Simulation summary

Formula & Symmetry & System & Method & Remark & Computed VBM–CBM gap [eV] & measured \\
\hline
La2AuAgAl6 & P4mm & +1% uniaxial strain along [010] & DFT (PBE) & - & 0.0 & - \\
SrBiO2I & Cmcm & -1.5% uniaxial strain along [100], other dimensions held & HSE06@PBE & - & 3.8 & - \\
cubic CdTe & - & (001) plane strained biaxially by +1.2% & WC & - & 0.6 & unstrained CdTe (F-43m): band gap 1.44 eV (298 K) \\
BaTiO3 & Amm2, orthorhombic & uniaxial strain ε = +1.5% along [001] & HSE06 hybrid DFT & - & 3.6 & unstrained BaTiO3 (tetragonal, P4mm): band gap 3.26 eV (298 K) \\
Al3BN4 & P3m1, trigonal & at p = 4 GPa & GW (G₀W₀@PBE) & - & 6.1 & - \\
CeAgCuGe2 & I-4m2, tetragonal & (001) plane strained biaxially by -0.5% & DFT (PBEsol) & - & 0.0 & - \\
Al3PAs2 & I-4m2, tetragonal & -2.25% strain along the [100] axis, no transverse cell relaxation & GW (G₀W₀@PBE) & - & 2.0 & - \\
CsCl-type RbI & Pm-3m & +1% biaxial strain in the (001) plane & GW (G₀W₀@PBE) & - & 5.5 & unstrained RbI (Fm-3m): optical gap 5.7 eV (lowest absorption peak) \\
IrRhCo2 & R-3m, rhombohedral & under +1.5% shear between [0001] and [1-100] & DFT (PBEsol) & - & 0.0 & - \\
Ag4Cu3Al & Pmm2, orthorhombic & (100) plane strained biaxially by +3% & DFT (PBE) & - & 0.0 & - \\
CaFe2O4 & I4_1/amd, tetragonal & - & DFT (PBEsol) & - & 0.0 & CaFe2O4 (orthorhombic, Pnma): band gap 1.9 eV \\
ZrWO5 & I4mm, tetragonal & - & DFT-LDA & - & 1.3 & - \\
Hf3ZrN4 & Pm-3m, cubic & - & TPSS & - & 0.0 & - \\
CsBrF & I4/mmm, tetragonal & (001) plane strained biaxially by +1.5% & rSCAN & - & 3.0 & - \\
Ag3Sn4 & I4/mmm & - & revTPSS & - & 0.0 & - \\
Mg2TiSiO6 & R3, rhombohedral & uniaxial strain ε = -3% along [1-100] & DFT (PBE) & - & 3.4 & - \\
Rb2KNbO8 & I-42m, tetragonal & - & HSE06@PBE & - & 5.2 & - \\
InAl2AsSb2 & Cm, monoclinic & - & GW (G₀W₀@LDA) & - & 1.0 & - \\
KInHf2O6 & P4/mmm, tetragonal & at p = 5 GPa & r2SCAN meta-GGA & - & 0.6 & - \\
NiSi2 & P-3m1, trigonal & - & RPBE & - & 0.0 & - \\
Fe2Pt3AuNi2 & Pmm2, orthorhombic & - & SCAN & - & 0.0 & - \\
WSSe & - & two-dimensional crystal & HSEsol & doubtful: the step to a band edge, which was taken from another method's bands, may not hold here & 0.0 & - \\
rock-salt InN & Fm-3m, cubic & - & r2SCAN+SOC & - & 0.4 & InN (P63mc): band gap 0.7 eV (approximate) \\
Zr2CrB2 & P4/mbm, tetragonal & - & PW91 & not the ground state & 0.0 & - \\